AsOYZn [R-3m, rhombohedral] | HSE06 | calculated maximum bandgap in the neighbourhood of the Fermi energy 1.501 eV | calculated energy gap between occupied and unoccupied states 1.501 eV; vs experimental value: AsOYZn (P4/nmm): band gap 1.9 eV (optical)
B4Ir4RhY2 [Fmmm, orthorhombic], point defect Pd_{Ir} (site 1 of 2), 1-in-12 replacement | HSE06 | DOS near EF (about ±0.4 eV) 0.244 states/eV per atom
NbPd4 [I4/m, tetragonal] | PBEsol | elastic constant C33 289.9 GPa | elastic constant C44 112.9 GPa | isotropic Poisson ratio (VRH) 0.338 | longitudinal acoustic velocity (polycrystalline average) 5.301 km/s | transverse wave speed cT in a polycrystalline solid 2.625 km/s | θD from the mean sound velocity 356.3 K
Ca5GaZn4 [P4/mmm, tetragonal], (101) slab, slab thickness = 10.6 Å | HSE06 | DOS near EF (about ±0.2 eV) 0.443 states/eV per atom
Rh8V, (100)-oriented slab, slab thickness ca. 8 Å, Miller indices {110} referred to the underlying cubic lattice | PBEsol | electron work function 4.57 eV
Pt3Al [Pm-3m], (311) surface, 4.7 Å film | HISS (remark: doubtful: it includes the strain energy of another functional's geometry) | γ_surf 2.07 J m⁻²
Cu2In2Sb [C2/m] | PBEsol | atomic volume 20.2 Å³/atom
Ta4V3 [P6/mmm], neutral V vacancy, 28-atom cell, V-rich | r²SCAN | formation energy 2.96 eV
BaCa2Ge3La3Sn3 [C2, monoclinic] | HSE06 | calculated Eg 0.00 eV
KRbS4Sb2 [C2, monoclinic], (100) slab, slab thickness = 15.2 Å | TASK | electron affinity 2.00 eV
ZnGa2SeTe3 [P1] | PET-OMat-S (machine-learned potential) | bulk modulus B 30 GPa
Fe13Ga9 [C2/m] | BEEF-vdW | DOS near EF (about ±0.4 eV) 0.736 states/eV per atom | spin polarisation in the vicinity of the Fermi level -46.45 % | largest local magnetic moment (spin contribution) 2.432 μB